compound, symmetry, system, theory, average volume per atom [Å^3/atom], experiment
KTlGeCl6, F-43m, -, r²SCAN, 26.2, -
O4SnV, "I41md, No. 109", -, vdW-DF-cx, 11.2, -
Cd4Hg2S3Se2Te, "Cm, No. 8", -3.6% biaxial strain parallel to (001), SevenNet-0 (machine-learned potential), 28.2, -
Cs2F6NaRh, "Fm-3m, No. 225", -, r²SCAN, 16.6, -
Ga5InP7Sc, "R3m, No. 160", -, PET-MAD-S 1.6 (machine-learned potential), 21.8, -
Sc2InAlN4, Pm, -, SevenNet-l3i5 (machine-learned potential), 13.8, -
CaInMgSc, "F-43m, No. 216", -, PET-OMAD-S (machine-learned potential), 24.5, -
BiGaGe, "R-3m, No. 166", -, optPBE-vdW, 30.6, -
AlNaS4Zn2, "I-42m, No. 121", -, vdW-DF3-opt2, 21.1, -
Ni3PtSe6, "R3, No. 146", -, PBEsol, 17.6, -
InRh2Zn, "P4/mmm, No. 123", +1% biaxial strain parallel to (110), PBEsol, 14.8, -
GeSbSc2, "R-3m, No. 166", -, HSE06, 23.0, -
Be3ZnSe4, P-43m, at 5 GPa, r²SCAN, 17.5, -
orthorhombic IrV, -, -2.4% uniaxial deformation along [010], PET-OMat-S (machine-learned potential), 13.8, unstrained IrV (Cmmm): volume = 13.67 Å³/atom (diffraction)
CuIrSrZn, "R3m, No. 160", -, PBEsol, 20.7, -
As2CaCdRb2, "P-4m2, No. 115", -, PBEsol, 30.6, -
Cd2K2SnTe4, "C2/m, No. 12", -, r2SCAN+SOC, 35.3, -
In4GaP3Sb2, R3m, +0.8% biaxial strain in the (11-20) plane, r²SCAN, 28.5, -
Ba5P4, "Cmce, No. 64", -, r2SCAN+rVV10, 32.3, Ba5P4 (Pnma): volume = 32.10 Å³/atom (diffraction)
Ga2InN3, "I-4m2, No. 119", +1.5% uniaxial deformation along [001], r²SCAN, 12.8, -
PbAt2, Cmc21, -, BEEF-vdW, 51.4, -
BaFSe2Y, "P4/mmm, No. 123", -1% biaxial strain parallel to (001), BEEF-vdW, 27.5, -
GaNi3Si2, "P6/mmm, No. 191", -, AM05, 12.8, -
ZnHgSe2, Cm, -, PBEsol, 25.4, -